{"formula": "Pd2Ru2GeSi", "sg": "P-6m2", "xc": "r2SCAN meta-GGA", "average volume per atom [Å^3/atom]": 14}
{"formula": "rammelsbergite (nickel diarsenide)", "case": "(001) in-plane biaxial strain of +2.4%", "xc": "DFT (PBE)", "average volume per atom [Å^3/atom]": 17, "lab value": "unstrained NiAs2 (Pnnm): volume 16.29 Å³/atom (diffraction)"}